Simulation summary

lithium thulium sulfide LiTmS2 in R-3m, #166 by PBE → K0 50 GPa
fergusonite YNbO4 by r2SCAN → K0 151 GPa
calcium ruthenium phosphide CaRuP in P4/nmm, #129 by r2SCAN → K0 67 GPa
copper oxide CuO in P42/mmc, #131 by r²SCAN+rVV10 → K0 172 GPa
La2GeTe in P63/mmc, #194 by r2SCAN → K0 56 GPa
Th2S3-type Ti2O3 in Pnma, #62 by PBE → K0 234 GPa; vs expt.: bulk modulus = 258.3 GPa (powder, synchrotron X-ray diffraction under pressure)
SnP2O6Cl2 in P-3, #147 by r²SCAN+rVV10 → K0 15 GPa
Y4B3C4 in P-1, #2, NSP calculation by r2SCAN → K0 102 GPa
GdScBe2Si2 in P-3m1 by r2SCAN → K0 99 GPa
thorium oxide ThO2 in Fm-3m, #225 by r2SCAN → K0 200 GPa; vs expt.: bulk modulus = 195.3 GPa
thallium uranium sulfide TlUS3 in R-3, #148 by r²SCAN+rVV10 → K0 33 GPa
Fe2Se3S in P21, #4 by r2SCAN → K0 130 GPa
gadolinium telluride GdTe in P-6m2, #187 by r2SCAN → K0 61 GPa
magnesium chromium oxide MgCrO2 in P2/c, #13 by r²SCAN+U → K0 149 GPa
Re2Os5B4 in R-3m by r2SCAN → K0 384 GPa
rubidium mercury telluride Rb2HgTe in Fm-3m, #225 by r²SCAN+rVV10 → K0 17 GPa
magnesium manganese aluminum oxide MgMnAl2O6 in R3, #146 by r²SCAN+U → K0 225 GPa
iridium germanide IrGe in Cmc21, #36 by r2SCAN → K0 191 GPa
thallium scandium oxide Tl3ScO3 in P21/m, #11 by r²SCAN+rVV10 → K0 30 GPa
Sr2InTaO6 in C2/m by r2SCAN → K0 162 GPa
UBN in Cmcm, #63 by r2SCAN → K0 191 GPa
La4B2Cl5 in Immm, #71, NSP calculation by r2SCAN → K0 33 GPa
Gd4As3Te in Pm-3m, #221 by r2SCAN → K0 75 GPa
intermetallic Hf3Ta5V16 in P-43m, #215 by r2SCAN → K0 168 GPa
Cs2TaNF4 in P4mm by r²SCAN+rVV10 → K0 27 GPa
Si2B11O10S7 in P-3, #147 by r²SCAN+rVV10 → K0 45 GPa
NiSi(BO3)2 in R-3 by r²SCAN+U → K0 206 GPa
Zr2B2H3 in R-3m by PBE → K0 193 GPa
barium manganese actinium oxide BaMn2AcO6 in Fm-3m, #225 by r²SCAN+U → K0 172 GPa
FeB-type YNi by PBE → K0 78 GPa
vanadium rhenium oxide VReO6 in P1, #1 by r²SCAN+rVV10 → K0 62 GPa
hafnium telluride Hf5Te4 in I4/m, #87 by r2SCAN → K0 83 GPa